Q: What does DFT (r2SCAN) give for ThSnPo (I4/mmm)?
A: The shear modulus is 41 GPa and the Young's modulus is 102 GPa.

Q: What does DFT (r2SCAN) give for Y2RhZn (P21/m)?
A: The shear modulus is 20 GPa and the Young's modulus is 56 GPa.

Task: estimate the DFT (PBEsol) result for IrGe (Pnma).
Answer: shear modulus 65 GPa and Young's modulus 174 GPa

In the lab, Ti0.75Nb0.25C (alloy, Fm-3m) shows a Young's modulus of 497 GPa (nanoindentation).
Q: What does DFT (r2SCAN) give for Ti3NbC4 (Cmmm)?
A: The shear modulus is 208 GPa and the Young's modulus is 499 GPa.

Task: estimate the DFT (r2SCAN) result for FePtSb4 (P2/m).
Answer: shear modulus 51 GPa and Young's modulus 130 GPa

Q: What does DFT (r2SCAN) give for Fe8Ga (R-3)?
A: The shear modulus is 75 GPa and the Young's modulus is 197 GPa.

Task: estimate the DFT (r2SCAN) result for SrCuIn4 (Cmcm).
Answer: shear modulus 27 GPa and Young's modulus 68 GPa

Task: estimate the DFT (r2SCAN) result for ordered Mg0.75Hg0.25Se (P-43m).
Answer: shear modulus 16 GPa and Young's modulus 44 GPa